- V6Fe5Co [Immm]: DFT (r2SCAN) magnetization 0.12 T, degree of spin polarisation at the Fermi energy 23 %
- Ni2CuZn3 [P4/mmm]: DFT (r2SCAN) (remark: metallic, and in good metals electrons carry most of the heat) ratio of bulk modulus to shear modulus 3.01, longitudinal sound velocity 5.05 km s⁻¹, transverse sound velocity 2.42 km s⁻¹, mean sound velocity v_m 2.73 km s⁻¹, Debye temperature 356 K, theoretical minimum κ_L 1.1 W/(m·K)
- NaRa2IrO6 [Fm-3m]: hybrid DFT (HSE06) magnitude of the largest Ir magnetic moment within atomic spheres 0.82 Bohr magnetons, magnitude of the largest O magnetic moment within atomic spheres 0.10 Bohr magnetons
- Ho5Tl3 [P63/mcm]: DFT (r2SCAN) Ho-5d N(E_F) per eV per Ho atom 1.06, Tl-6s N(E_F) per eV per Tl atom 0.018, Tl-6p N(E_F) per eV per Tl atom 0.84
- ordered Ta0.25Nb0.75Se2 [Pm]: hybrid DFT (HSE06) calculated direct band gap 0.68 eV
- K2Pa2UTe6 [C2/m]: r2SCAN+rVV10 K-site V_zz -0.80 ×10²¹ V/m², EFG asymmetry parameter η at the K site 0.04, absolute value of the nuclear quadrupole coupling constant of potassium 1.16 MHz, highest-frequency K NQR line 0.582 MHz
- K3PrDy2O6 [C2/m]: DFT (r2SCAN) electron density-of-states effective mass 1.4 m_e, electron effective density of states (Nc) at room temperature 4e+19 cm^-3, energy offset of the second conduction band from the first 0.70 eV, hole effective mass m_p* 3.1 m_e, m_h* (DOS) 5.6 m_e, effective density of states for holes at room temperature 3.3e+20 cm^-3
- ordered LiIn0.5Ga0.5Se2 [I-4]: r2SCAN+rVV10 shifted to the HSE06 gap static index of refraction (electronic only) 2.33, clamped-ion dielectric permittivity ε(∞) 5.45, refractive index n (λ = 589 nm) 2.48, Δn(λ → ∞) 0.010, Δn(589 nm) 0.021, V-number 11
- LaAg2Si2 [P4/nmm]: DFT (r2SCAN) imaginary part of the dielectric constant due to interband transitions at 0.5 eV 54, imaginary part of the dielectric constant due to interband transitions at 0.75 eV 44, imaginary part of the dielectric constant due to interband transitions at 1 eV 25, imaginary part of the dielectric constant due to interband transitions at 1.25 eV 17, imaginary part of the dielectric constant due to interband transitions at 1.5 eV 15, imaginary part of the dielectric constant due to interband transitions at 2 eV 21
- La4NiIn [P21/m]: DFT (r2SCAN) Bader partial charge averaged over La sites 0.85 e, Bader partial charge averaged over Ni sites -1.68 e, Bader partial charge averaged over In sites -1.71 e
- KVCl4 [I4_1/amd]: r2SCAN+U+rVV10 Bader partial charge averaged over K sites 0.88 e, Bader partial charge averaged over V sites 1.75 e, Bader partial charge averaged over Cl sites -0.66 e
- AgCuPuO5 [C2/c]: r2SCAN+U Ag-site V_zz 11.6 ×10²¹ V/m², EFG asymmetry parameter η at the Ag site 0.78, Cu-site V_zz -15.3 ×10²¹ V/m², EFG asymmetry parameter η at the Cu site 0.04, absolute value of the nuclear quadrupole coupling constant of copper 81.4 MHz, highest-frequency Cu NQR line 40.7 MHz
- Y2AgNpO8 [C2/m]: DFT (r2SCAN) (remark: Its Ag is formally divalent, but has no moment here. Opposed spins weren't tried, and may lie lower and have a far wider gap, so this state and its values may be false) electron density-of-states effective mass 29 m_e, electron effective density of states (Nc) at room temperature 3.9e+21 cm^-3, energy offset of the second conduction band from the first 0.00 eV, hole effective mass m_p* 3.5 m_e, m_h* (DOS) 4.2 m_e, effective density of states for holes at room temperature 2.2e+20 cm^-3
- CaFe2Ge3 [Cmcm]: DFT (r2SCAN) net magnetization 0.00 Bohr magnetons per atom
- Ca2Sc2Bi2As [I4/mmm]: r2SCAN+rVV10 mean interband ε″ (800–2500 nm) 8.1
- Ti5VRu6 [Immm]: DFT (r2SCAN) mean interband ε″ (800–2500 nm) 24
- LaPd2PtP [P4/nmm]: DFT (r2SCAN) bulk modulus B 138 GPa
- CeYTe6 [Amm2]: r2SCAN+rVV10 Ce-site μ_spin magnitude (incl. SOC) 0.90 Bohr magnetons, total spin magnetic moment with spin-orbit coupling 0.88 μB per formula unit
- Ca6SiBi2 [P-62m]: r2SCAN+rVV10 bulk modulus B 38 GPa
- KSb2O4H2Te2 [R-3]: r2SCAN shifted to the HSE06 gap static index of refraction (electronic only) 3.11, clamped-ion dielectric permittivity ε(∞) 9.70, refractive index n (λ = 589 nm) 3.01, Δn(λ → ∞) 0.126, Δn(589 nm) 0.124, direct absorption onset at α = 1 μm⁻¹ 1.13 eV
- Ag4Zn5 [I4/mmm]: DFT (r2SCAN) ΔH_f -0.03 eV atom⁻¹
- Zr2NiPtSn2 [Pm]: DFT (r2SCAN) ΔH_f -0.94 eV atom⁻¹
- AgSbF6 (silver hexafluoroantimonate) [P4_2/mcm]: DFT (r2SCAN) mean atomic volume 14.6 Å³ per atom; vs experimental value: AgSbF6 (Ia-3): volume = 14.93 Å³/atom (diffraction)
- VAsP [C2/m]: DFT (r2SCAN) CIE L* 76, CIE 1976 a* coordinate -2, b* -1, chroma C* 2
- Hf2RhCu3 [P4mm]: DFT (r2SCAN) imaginary part of the dielectric constant due to interband transitions at 0.5 eV 44, imaginary part of the dielectric constant due to interband transitions at 0.75 eV 35, imaginary part of the dielectric constant due to interband transitions at 1 eV 21, imaginary part of the dielectric constant due to interband transitions at 1.25 eV 17, imaginary part of the dielectric constant due to interband transitions at 1.5 eV 16, imaginary part of the dielectric constant due to interband transitions at 2 eV 17
- Fe2Pd2Pt5 [C2/m]: DFT (r2SCAN) distance between the nearest iron and platinum atoms 2.67 Å, Pd–Pd nearest-neighbor distance 2.72 Å, distance between the nearest palladium and platinum atoms 2.73 Å
- Nb3WIr4 [Pmmm]: DFT (r2SCAN) imaginary part of the dielectric constant due to interband transitions at 3 eV 27, imaginary part of the dielectric constant due to interband transitions at 5 eV 14
- YMnO3 (yttrium manganite) [P2_1/m]: r2SCAN+U hole mass 10° off the bc-plane normal 5.5 m_e, hole eff. mass (b direction) 7.1 m_e, hole mass 10° off the c-axis 10 m_e
- SrMoSbO6 [P-31c]: hybrid DFT (HSE06) calculated direct band gap 1.94 eV
- CsTlCeBr6 [P-31c]: r2SCAN+rVV10 E_hull 74 meV per atom, atomisation energy per atom 3.46 eV atom⁻¹, crystallographic density D_x 4.15 g/cm^3, formation energy per atom including spin-orbit coupling -1.624 eV atom⁻¹
- PtCuZnGa [F-43m]: DFT (r2SCAN) plasma frequency ω_p 8.54 eV, rms electron group velocity at E_F 12.0 ×10⁵ m/s, electrical resistivity times electron MFP 8.12 ×10⁻¹⁶ Ω m²
- La2MgN [R3m]: r2SCAN+rVV10 product of resistivity and electron mean free path along the least favourable axis 67.1 ×10⁻¹⁶ Ω m², transport spin polarization P_t -27 %